DFT results

BaSrCaMgGe2O8 (P3m1, #156), in the BaSrCaMgSi2O8 lattice
functional: HSE06@PBE
calculated minimum direct band gap: 5.627 eV

In2O3 (C2/m)
functional: GGA-PBE
calculated minimum direct band gap: 0.756 eV
measured: In2O3 (Ia-3): band gap = 2.6 eV

HfSn3O8 (P-4m2)
functional: HSE06+D3(BJ)-ATM
calculated minimum direct band gap: 2.659 eV

Sn3S5Se (P3m1, #156), -2.25% (0001) biaxial strain, out-of-plane dimension fixed
functional: PBE0@PBE
calculated minimum direct band gap: 2.635 eV

LaScO3 (P3m1, #156)
functional: DFT-LDA
calculated minimum direct band gap: 3.812 eV
measured: LaScO3 (Pnma): band gap = 6.0 eV (onset of optical conductivity)

ordered W0.5Mo0.5S2, two-dimensional (2D) nanosheet, in-plane ε_xx = ε_yy = +2.25%
functional: TPSS
calculated minimum direct band gap: 1.596 eV

ordered PbHf0.5Zr0.5O3 (Fm-3m, #225)
functional: GGA-PBE
calculated minimum direct band gap: 2.432 eV

K3TaNb2O9 (P4mm, #99)
functional: HSE06@PBE
calculated minimum direct band gap: 4.219 eV

AlB2N3 (C2/m, #12), at p = 2 GPa
functional: HSE06@PBE
calculated minimum direct band gap: 4.611 eV

Sn3S4Se2 (Cm, #8), -2.25% (001) biaxial strain, out-of-plane dimension fixed
functional: DFT-LDA
calculated minimum direct band gap: 0.781 eV

SrGaGeH (P3m1, #156)
functional: GGA-PBE
calculated minimum direct band gap: 0.355 eV

ordered W0.75Mo0.25S0.5Se1.5 (Pm, #6)
functional: GW (G₀W₀@PBE)
calculated minimum direct band gap: 1.512 eV

PbCd5S2Se4 (Cm), +1.5% uniaxial strain along [010], other dimensions held
functional: GLLB-SC
calculated minimum direct band gap: 2.085 eV

ordered InSe0.75S0.25 (P3m1, #156)
functional: PBE+D3(BJ)
calculated minimum direct band gap: 0.441 eV

Li4ZrTiSi2O10 (P4mm), -2.4% biaxial strain in the (001) plane
functional: PW91+U
calculated minimum direct band gap: 4.269 eV

CsRbFCl (P4mm, #99), +1% [110] uniaxial strain
functional: HSE06@PBE
calculated minimum direct band gap: 6.266 eV